red ZnP2 | hybrid DFT (HSE06) | computed bandgap 2.2 eV [lab value: band gap 2.1 eV (single crystal, indirect gap)]
CIPS (CuInP2S6) [Cc] | hybrid DFT (HSE06) | computed bandgap 2.7 eV
Ag2B2TeS3 [C2] | TASK | computed bandgap 1.9 eV
rosiaite-type SrSb2O6 | r²SCANh | computed bandgap 4.7 eV [lab value: band gap 5.0 eV (powder, optical)]
Ba4In2Te2Se5 [P4/mbm] | hybrid DFT (HSE06) | computed bandgap 2.7 eV
Li7TaO6 [P1] | hybrid DFT (HSE06) | computed bandgap 6.2 eV
BaLaCuTe3 [Cmcm] | hybrid DFT (HSE06) | computed bandgap 1.4 eV
Al2Te2O5(TeO3)2 [P1], start: r²SCAN | GW (G₀W₀@r²SCAN) | computed bandgap 6.3 eV
LaMgGaO4 [Pnma] | DFT (r2SCAN) | computed bandgap 4.1 eV
CaAg2S2 [I41/amd] | hybrid DFT (HSE06) | computed bandgap 2.6 eV
PtTeBr2 [P-1] | r²SCAN+rVV10 | computed bandgap 0.8 eV
Y6WO12 [R-3] | DD-RSH-CAM with spin-orbit coupling | computed bandgap 5.7 eV